Formula; Symmetry; System; lab value; Functional; Volume [Å³ per atom]
orthorhombic CoNi₃; Cmmm; -2% (001) biaxial strain; -; PBEsol; 10
monoclinic Cu₂CdSnO₄; C2/m; -1.5% (001) biaxial strain; -; PBE+U+D3(BJ); 14
rhombohedral PbGeBiAs; R3m; -0.75% (10-10) biaxial strain; -; rev-vdW-DF2; 29
cubic LuGdIn₂; Fm-3m; -; -; PBE; 26
Ta2TiC3; P-3m1; -3.6% uniaxial strain along [0001]; -; PBE; 11
rhombohedral In₃Al₄P₃As₄; R3m; -; -; GFN1-xTB (tight binding); 24
tetragonal Co₃NiSi₈; I4/mmm; uniaxially strained by -0.75% along [110]; -; PET-OMat-S (machine-learned potential); 13
tetragonal ZnO; P4₂/mnm; +1% (001) biaxial strain; unstrained ZnO (P63mc): volume = 11.90 Å³/atom (293 K, diffraction); PW91; 13
4H-SiC; P63mc; +4.5% biaxial strain in the (0001) plane; unstrained SiC (R3m): volume = 10.35 Å³/atom (diffraction); Tersoff (force field); 11
β1-V₂H; -; +1.5% (001) biaxial strain; -; PET-MAD-S 1.6 (machine-learned potential); 10
monoclinic W₂Mo₂S₃Te₅; Pm; uniaxially strained by +1.5% along [100]; -; optB88-vdW; 25
zinc blende CdTe; -; -; volume = 34.01 Å³/atom (diffraction); SevenNet-0 (machine-learned potential); 36
monoclinic HfZrSe₄; Pc; -; -; PET-OMat-S (machine-learned potential); 23
cadmoselite (CdSe); -; -; volume = 28.05 Å³/atom (diffraction); r2SCAN; 29
trigonal InGaP₂; P3m1; -; -; PBE; 24
rhombohedral TaVCSi; R3m; under 10 GPa; -; PBE; 12